[r2SCAN meta-GGA] MgMoMn2B4 in Pmmm: K0 = 196 GPa
[HSE06+D3] monoclinic C2H8MgN2O4S2 in P2_1/c, at 2 gigapascals: length of lattice vector a = 7.434 Å, b = 9.029 Å, lattice parameter c = 6.625 Å, volumetric mass density = 1.692 g/cm^3, average distance from each atom to its closest neighbor = 1.141 Å, shortest O–X distance (X in the first shell) = 0.974 Å; vs measured: C2H8MgN2O4S2 (P21/c): a = 7.869, c = 7.488 Å (diffraction, on the paper's own axes)
[HSE06 hybrid DFT] LiLu2NbO6 in P21/c, -1.6% biaxial strain in the (010) plane (remark: doubtful): directional harmonic mean hole mass ⟨1/mh*⟩⁻¹ = 2.892 m0
[HSE06 hybrid DFT] bcc silicon: density of electronic states g(E) within roughly 0.2 eV on either side of the Fermi level = 0.386 states/eV per atom, average Fermi velocity = 21.17 10⁵ m/s